Computed values

Task: estimate the r2SCAN result for Ag3Pd2Sn (space group C2) (at a pressure of 7.5 GPa).
Answer: lattice parameter along the a axis 8.556 Å, cell length b 5.008 Å, unit-cell parameter c 5.475 Å, ρ 11.21 g/cm^3, average nearest-neighbor distance 2.767 Å and minimum distance from Pd to its nearest neighbors 2.757 Å

Q: What does r2SCAN give for Al9CuRh5 (space group R3)?
A: The lattice parameter along the a axis is 7.191 Å, the unit-cell parameter c is 15.29 Å, the ρ is 5.972 g/cm^3, the average nearest-neighbor distance is 2.496 Å, the minimum distance from Cu to its nearest neighbors is 2.534 Å and the longest Cu bond length in the first coordination shell is 2.797 Å.

Task: estimate the r2SCAN result for AgBiBr6Rb2 (space group Fm-3m).
Answer: lattice parameter along the a axis 11.28 Å, ρ 4.478 g/cm^3, average nearest-neighbor distance 3.037 Å, minimum distance from Ag to its nearest neighbors 2.792 Å and longest Ag bond length in the first coordination shell 2.792 Å

Task: estimate the r2SCAN+rVV10 result for BaClPPb (space group Pmm2).
Answer: lattice parameter along the a axis 4.314 Å, cell length b 6.224 Å, unit-cell parameter c 4.672 Å, ρ 5.440 g/cm^3 and average nearest-neighbor distance 2.938 Å

Q: What does r2SCAN give for AgCu7 (space group P-6m2) (at a pressure of 6 GPa)?
A: The lattice parameter along the a axis is 4.062 Å, the unit-cell parameter c is 7.234 Å, the ρ is 8.877 g/cm^3, the average nearest-neighbor distance is 2.337 Å, the minimum distance from Ag to its nearest neighbors is 2.345 Å and the longest Ag bond length in the first coordination shell is 2.659 Å.

Task: estimate the r2SCAN result for AsHgSb (space group P3m1) (under biaxial strain of +1% in the (0001) plane).
Answer: lattice parameter along the a axis 4.087 Å, unit-cell parameter c 5.668 Å, ρ 8.046 g/cm^3, average nearest-neighbor distance 2.875 Å, minimum distance from Hg to its nearest neighbors 3.122 Å and longest Hg bond length in the first coordination shell 3.232 Å

Q: What does r2SCAN give for Pb2SnTe4Zn (space group P4/mmm) (at a pressure of 2 GPa)?
A: The lattice parameter along the a axis is 4.438 Å, the unit-cell parameter c is 12.39 Å, the ρ is 7.547 g/cm^3, the average nearest-neighbor distance is 2.998 Å, the minimum distance from Pb to its nearest neighbors is 3.031 Å and the longest Pb bond length in the first coordination shell is 3.163 Å.

Task: estimate the HSE06 result for ordered In0.25Ga0.375Al0.375As (space group P3m1) (P3m1 configuration, 20% heteroatomic pairs).
Answer: lattice parameter along the a axis 4.077 Å, unit-cell parameter c 26.89 Å, ρ 4.799 g/cm^3 and average nearest-neighbor distance 2.481 Å

Task: estimate the r2SCAN result for Hf3Mo2C2N3 (space group R3m) (at 7.5 GPa).
Answer: lattice parameter along the a axis 3.203 Å, unit-cell parameter c 37.64 Å, ρ 11.82 g/cm^3, average nearest-neighbor distance 2.182 Å, minimum distance from N to its nearest neighbors 2.181 Å and longest N bond length in the first coordination shell 2.426 Å

Task: estimate the r2SCAN result for Cd5OTe4 (space group I-4m2) (-1.2% uniaxial strain parallel to [001]).
Answer: lattice parameter along the a axis 4.507 Å, unit-cell parameter c 29.58 Å, ρ 6.015 g/cm^3, average nearest-neighbor distance 2.671 Å, minimum distance from Cd to its nearest neighbors 2.332 Å and longest Cd bond length in the first coordination shell 2.818 Å

Q: What does r2SCAN give for Ag2Pd5Te (space group I4mm) (-1.2% uniaxial strain parallel to [001])?
A: The lattice parameter along the a axis is 6.780 Å, the unit-cell parameter c is 5.763 Å, the ρ is 10.97 g/cm^3, the average nearest-neighbor distance is 2.649 Å, the minimum distance from Ag to its nearest neighbors is 2.797 Å and the longest Ag bond length in the first coordination shell is 2.882 Å.

Task: estimate the PBEsol result for Mo (space group Pm-3n).
Answer: lattice parameter along the a axis 4.992 Å, ρ 10.25 g/cm^3 and average nearest-neighbor distance 2.569 Å
In experiments on Mo (Im-3m), the density is 10.22 g/cm³ (at STP).

Task: estimate the r2SCAN result for LaTiNO2 (space group I212121) (+2% biaxial strain in the (001) plane).
Answer: lattice parameter along the a axis 5.728 Å, cell length b 5.744 Å, unit-cell parameter c 7.684 Å, ρ 6.116 g/cm^3, average nearest-neighbor distance 2.104 Å and minimum distance from N to its nearest neighbors 1.959 Å

Task: estimate the PBEsol result for CoFePt5 (space group R3m).
Answer: lattice parameter along the a axis 2.714 Å, unit-cell parameter c 46.36 Å, ρ 18.37 g/cm^3, average nearest-neighbor distance 2.612 Å, minimum distance from Co to its nearest neighbors 2.574 Å and longest Co bond length in the first coordination shell 2.714 Å

Q: What does HSE06 give for ordered Sr0.5Ca0.5Y2O4 (space group F-43m)?
A: The lattice parameter along the a axis is 9.677 Å, the ρ is 4.480 g/cm^3 and the average nearest-neighbor distance is 2.286 Å.

Task: estimate the PBEsol result for Cu2Fe2O5Se2Sr3 (space group I4/mmm).
Answer: lattice parameter along the a axis 3.887 Å, unit-cell parameter c 26.69 Å, ρ 6.092 g/cm^3 and average nearest-neighbor distance 2.221 Å

Task: estimate the r2SCAN result for B4RuU (space group Cmmm) (+3% uniaxial strain parallel to [001]).
Answer: lattice parameter along the a axis 7.252 Å, cell length b 9.292 Å, unit-cell parameter c 3.622 Å, ρ 10.40 g/cm^3, average nearest-neighbor distance 1.976 Å and minimum distance from U to its nearest neighbors 2.646 Å

Q: What does r2SCAN give for TaMo3Ru10Co2 (space group I4/mmm) (at 5 GPa)?
A: The lattice parameter along the a axis is 5.367 Å, the unit-cell parameter c is 15.04 Å, the ρ is 12.24 g/cm^3, the average nearest-neighbor distance is 2.630 Å, the minimum distance from Ru to its nearest neighbors is 2.611 Å and the longest Ru bond length in the first coordination shell is 2.738 Å.

Task: estimate the r2SCAN result for BiLaSbY (space group R3m).
Answer: lattice parameter along the a axis 4.556 Å, unit-cell parameter c 22.27 Å, ρ 6.949 g/cm^3, average nearest-neighbor distance 3.183 Å, minimum distance from Bi to its nearest neighbors 3.184 Å and longest Bi bond length in the first coordination shell 3.297 Å

Task: estimate the r2SCAN result for MoNi3 (space group Pmmn) (-2.4% biaxial strain in the (010) plane).
Answer: lattice parameter along the a axis 4.097 Å, cell length b 5.088 Å, unit-cell parameter c 4.313 Å, ρ 10.05 g/cm^3, average nearest-neighbor distance 2.474 Å and minimum distance from Ni to its nearest neighbors 2.468 Å
Measurements on MoNi3 (Pmmn) find a = 4.228, b = 5.064, c = 4.448 Å (diffraction, on the paper's own axes).

Q: What does r2SCAN+D3(BJ) give for Mo2S4Se2W (space group P-6m2)?
A: The lattice parameter along the a axis is 3.212 Å, the unit-cell parameter c is 19.42 Å, the ρ is 6.335 g/cm^3 and the average nearest-neighbor distance is 2.445 Å.

Task: estimate the PBEsol result for CrRh2Te4 (space group C2/m) (under biaxial strain of -2% in the (100) plane).
Answer: lattice parameter along the a axis 12.89 Å, cell length b 3.935 Å, unit-cell parameter c 6.832 Å, ρ 8.571 g/cm^3, average nearest-neighbor distance 2.634 Å and minimum distance from Rh to its nearest neighbors 2.611 Å

Q: What does r2SCAN give for Ni3SbSn2 (space group Cmcm)?
A: The lattice parameter along the a axis is 11.87 Å, the cell length b is 6.819 Å, the unit-cell parameter c is 5.040 Å, the ρ is 8.717 g/cm^3 and the average nearest-neighbor distance is 2.558 Å.

Task: estimate the r2SCAN result for N2Sc3Y (space group P63/mmc) (at a pressure of 6 GPa).
Answer: lattice parameter along the a axis 3.193 Å, unit-cell parameter c 21.72 Å, ρ 4.361 g/cm^3, average nearest-neighbor distance 2.366 Å, minimum distance from Sc to its nearest neighbors 2.184 Å and longest Sc bond length in the first coordination shell 2.267 Å

Q: What does r2SCAN give for CrRu2 (space group C2/m) (under biaxial strain of -2.4% in the (001) plane)?
A: The lattice parameter along the a axis is 9.371 Å, the cell length b is 2.605 Å, the unit-cell parameter c is 6.348 Å, the ρ is 11.22 g/cm^3, the average nearest-neighbor distance is 2.532 Å and the minimum distance from Ru to its nearest neighbors is 2.518 Å.

Task: estimate the HSE06+D3 result for C12H8N2O4 (space group P-1).
Answer: lattice parameter along the a axis 3.733 Å, cell length b 6.356 Å, unit-cell parameter c 10.71 Å, ρ 1.636 g/cm^3, average nearest-neighbor distance 1.157 Å and minimum distance from N to its nearest neighbors 1.322 Å
In the lab, it shows a = 3.738, b = 6.393, c = 10.779 Å (single crystal, 298 K, single-crystal X-ray diffraction, on the paper's own axes).

Task: estimate the r2SCAN+rVV10 result for Hf4S4Se6Sn (space group P3m1).
Answer: lattice parameter along the a axis 3.714 Å, unit-cell parameter c 30.48 Å, ρ 6.543 g/cm^3, average nearest-neighbor distance 2.615 Å, minimum distance from Hf to its nearest neighbors 2.545 Å and longest Hf bond length in the first coordination shell 2.671 Å

Task: estimate the PBEsol result for Co4FeNi8 (space group C2/m).
Answer: lattice parameter along the a axis 7.790 Å, cell length b 3.457 Å, unit-cell parameter c 10.12 Å, ρ 9.303 g/cm^3, average nearest-neighbor distance 2.436 Å and conventional unit-cell parameter β 94.75 degrees

Task: estimate the r2SCAN result for O4TaY (space group I41/a) (at a pressure of 20 GPa).
Answer: lattice parameter along the a axis 5.047 Å, unit-cell parameter c 10.38 Å, ρ 8.386 g/cm^3, average nearest-neighbor distance 1.941 Å and mean Y-site bond distance (CN = 8) 2.264 Å
As measured, O4TaY (phase not stated) at ambient pressure has a density of 7.5 g/cm³ (Nb-activated phosphor).

Q: What does r2SCAN give for Co5Ni4 (space group I4/mmm)?
A: The lattice parameter along the a axis is 7.366 Å, the unit-cell parameter c is 3.518 Å, the ρ is 9.213 g/cm^3 and the average nearest-neighbor distance is 2.448 Å.

Task: estimate the PBE+U result for K2Ni2O3 (space group P43212).
Answer: lattice parameter along the a axis 6.228 Å and unit-cell parameter c 10.96 Å

Q: What does r2SCAN give for Ag5V (space group P2/m) (at a pressure of 3 GPa)?
A: The lattice parameter along the a axis is 4.120 Å, the cell length b is 4.029 Å, the unit-cell parameter c is 6.394 Å, the ρ is 9.755 g/cm^3, the average nearest-neighbor distance is 2.843 Å and the minimum distance from V to its nearest neighbors is 2.846 Å.